When gallium orthoniobate [I-4m2, #119] is calculated with r2SCAN+rVV10 (remark: doubtful: it includes the strain energy of another functional's geometry), the heat of formation is -2.58 eV/atom.
We ran PBE on cubic lead hafnium oxide [Pm-3m, #221] and found that its heat of formation is -2.52 eV/atom.
We ran r2SCAN+rVV10 on Hf2ZrTiS8 [P2/m, #10] and found that its heat of formation is -1.80 eV/atom.
When rock-salt niobium(III) nitride is calculated with RPBE, the heat of formation is -0.82 eV/atom. As measured, NbN (phase not stated) has a formation enthalpy of -235.1 kJ/mol (298 K).
We ran PBE on LiTlF4 [R-3m, #166] and found that its heat of formation is -2.12 eV/atom.
When Mg2ZrSiO6 [R3, #146] is calculated with SevenNet-0+D3(BJ) (machine-learned potential), the heat of formation is -2.95 eV/atom.
We ran vdW-DF-cx on Pb2ZnTe3 [P-3m1, #164] and found that its heat of formation is -0.30 eV/atom.
When Ba2SrSn3O9 [Cmmm, #65] is calculated with PW91 (remark: doubtful: it includes the strain energy of another functional's geometry), the heat of formation is -2.21 eV/atom.
When Na3MgYSe4 [P-43m, #215] is calculated with PET-OMat-S (machine-learned potential), the heat of formation is -1.13 eV/atom.
When NaHgSb [P6_3/mmc, #194] is calculated with LDA, the heat of formation is -0.25 eV/atom.
When TiMoSi2 [Pmm2, #25] is calculated with LDA, the heat of formation is -0.46 eV/atom.
When Hf2ZrCAs [R3m, #160] is calculated with TPSS, the heat of formation is -0.72 eV/atom.
We ran MACE-MPA-0 (machine-learned potential) on TiMoAl2 [Pmmm, #47] and found that its heat of formation is -0.32 eV/atom.
We ran MACE-MPA-0 (machine-learned potential) on Mg2Pb4S5Se [P3m1, #156] and found that its heat of formation is -0.68 eV/atom.
We ran PBE on WMoSSe3 [P3m1] (remark: doubtful: it includes the strain energy of another functional's geometry) and found that its heat of formation is -0.66 eV/atom.
When K2Ni6O7 [P4_2/mnm, #136] is calculated with PBE+U, the heat of formation is -1.17 eV/atom.
When ErFe4Sb12 [Im-3, #204] is calculated with PBE, the heat of formation is -0.15 eV/atom.
We ran PBEsol on L12 Ni3Ge and found that its heat of formation is -0.34 eV/atom. In the lab, it shows a formation enthalpy of -0.303 eV/atom.
We ran vdW-DF-C09 on HfPtTe4 [P2/m, #10] and found that its heat of formation is -0.45 eV/atom.
When Pb2RuTiO6 [I4/m] is calculated with PBEsol, the heat of formation is -1.74 eV/atom.
We ran MACE-MPA-0 (machine-learned potential) on wolframite-type ScTaO4 [P2/c] and found that its heat of formation is -3.37 eV/atom.
We ran r2SCAN+rVV10 on tantalum heminitride [P-31m, #162] (remark: doubtful: it includes the strain energy of another functional's geometry) and found that its heat of formation is -1.09 eV/atom. In experiments on Ta2N (P-31m), the formation enthalpy is -270.7 kJ/mol (298.15 K, combustion bomb calorimetry).
We ran PET-MAD-S 1.6 (machine-learned potential) on β-trisilicon tetranitride [P6_3/m, #176] and found that its heat of formation is -1.30 eV/atom. Experimentally, Si3N4 (P63/m) has a formation enthalpy of -828 kJ/mol (powder, 298.15 K, fluorine combustion calorimetry).
We ran LAK on Sc2O2Te [I4/mmm, #139] and found that its heat of formation is -2.95 eV/atom.
We ran PBEsol on AuGa [Cmmm] (remark: doubtful: it relaxed to a cell whose proportions differ from the given one's by over 8%) and found that its heat of formation is -0.11 eV/atom.
We ran revTPSS on ScInAl2O6 [R3, #146] (remark: doubtful: it includes the strain energy of another functional's geometry) and found that its heat of formation is -2.80 eV/atom.
When Sr3In3Si2TaO14 [P321] is calculated with LDA (remark: doubtful: it includes the strain energy of another functional's geometry), the heat of formation is -2.86 eV/atom.
When GeSi3C6 [Cm, #8] is calculated with WC (remark: doubtful: it includes the strain energy of another functional's geometry), the heat of formation is 0.51 eV/atom.
We ran PET-OMat-S (machine-learned potential) on W2MoReTe8 [Pmm2] (remark: doubtful: it includes the strain energy of another functional's geometry) and found that its heat of formation is -0.07 eV/atom.
We ran MS2 on Ga2PAs [C2, #5] (remark: doubtful: it includes the strain energy of another functional's geometry) and found that its heat of formation is -0.37 eV/atom.
When InAlS3 [P6_3/mmc, #194] is calculated with r2SCAN (remark: doubtful: it includes the strain energy of another functional's geometry), the heat of formation is -0.93 eV/atom.
We ran PBE+D3(BJ) on TaW2SnSe3S5 [P3m1, #156] and found that its heat of formation is -0.63 eV/atom.